DFT results

Crystal	Space group	Functional	Result	observed
V6O13	C2/m	r2SCANh	cell length a 11.880 Å; b-axis lattice constant 3.643 Å; unit cell dimension c 10.125 Å; angle β between lattice vectors a and c 100.89 °	a = 11.922, b = 3.68, c = 10.138 Å (on the paper's own axes)
CsYHgSe3	Cmcm	BLYP	cell length a 4.414 Å; b-axis lattice constant 16.862 Å; unit cell dimension c 11.443 Å	a = 4.223, b = 15.839, c = 10.997 Å (153 K, diffraction, on the paper's own axes)